1. Ta-V compound Ta₃V (space group No. 65): GGA-PBE V/N 17.2 Å3/atom
2. YAuCu4 (space group F-43m), +1.5% biaxial strain in the (001) plane: SevenNet-l3i5 (machine-learned potential) V/N 15.3 Å3/atom
3. Mg2LaTaO6 (space group C2/m): MACE-MPA-0+D3(BJ) (machine-learned potential) V/N 13.5 Å3/atom
4. calcium titanium oxide (CaTiO₃) (space group No. 63): rigid-ion Morse (force field) V/N 11.3 Å3/atom [experimental value: CaTiO3 (Pnma): volume = 11.17 Å³/atom (diffraction)]
5. Cu-Ni compound CuNi₃ (space group No. 221): DFT-LDA V/N 10.2 Å3/atom
6. ordered NiGe₀.₁₂₅Si₀.₈₇₅ (space group No. 8), under biaxial strain of +1.6% in the (001) plane: GGA-PBEsol V/N 12.1 Å3/atom
7. AgNiSbCl (space group R3m): SevenNet-0 (machine-learned potential) (remark: doubtful: it relaxed to a cell whose proportions differ from the given one's by over 8%) V/N 20.5 Å3/atom
8. rock-salt GeC (space group Fm-3m): LAK V/N 10.3 Å3/atom
9. zirconium selenide (ZrSe₂) (space group No. 137): GGA-PBE V/N 24.4 Å3/atom
10. ordered Ba₀.₅Sr₀.₅TiO₃ (space group No. 225): rVV10 V/N 12.8 Å3/atom
11. barium ruthenium niobium oxide (Ba₂RuNbO₆) (space group No. 123), under biaxial strain of +3% in the (001) plane: GGA-PBE V/N 14.2 Å3/atom
12. Ge1 Si5 (space group No. 51), under 3 GPa: GFN1-xTB (tight binding) V/N 21.7 Å3/atom
13. rhombohedral Al₄C₃, under biaxial strain of +1.6% in the (0001) plane: PW91 V/N 12.0 Å3/atom [experimental value: unstrained Al4C3 (R-3m): volume = 11.42 Å³/atom (diffraction)]
14. zinc-blende GaSb: GGA-PBE V/N 30.3 Å3/atom
15. diamond-cubic Ge (space group No. 227): MS2 V/N 22.8 Å3/atom [experimental value: volume = 22.64 Å³/atom (298 K, diffraction)]
16. L12 Ni3Mn (space group Pm-3m): PET-OMat-S (machine-learned potential) V/N 11.2 Å3/atom [experimental value: volume = 11.60 Å³/atom (diffraction)]
17. ordered WGe₀.₈Si₁.₂ (space group No. 8): MACE-MPA-0 (machine-learned potential) V/N 14.2 Å3/atom
18. ordered In₀.₅Al₀.₅As (space group No. 31): PBE+D3(BJ) V/N 25.8 Å3/atom
19. B2 In1 N2 P1 (space group No. 156): r2SCAN+D3(BJ) V/N 10.1 Å3/atom
20. LuCo3B2 (space group P6/mmm): GGA-PBEsol V/N 10.3 Å3/atom [experimental value: volume = 10.77 Å³/atom (diffraction)]
21. La-Au compound LaAu (space group No. 63), under 2 GPa: GGA-PBEsol V/N 25.9 Å3/atom
22. C1 Li6 Se1 (space group No. 187): AM05 V/N 13.5 Å3/atom
23. ordered Hf₀.₅Zr₀.₅NiSi₂ (space group No. 6), under biaxial strain of -1.5% in the (001) plane: DFT-LDA V/N 13.5 Å3/atom
24. RuIn3 (space group P42/mnm), +1.2% biaxial strain in the (001) plane: MACE-MPA-0 (machine-learned potential) V/N 23.0 Å3/atom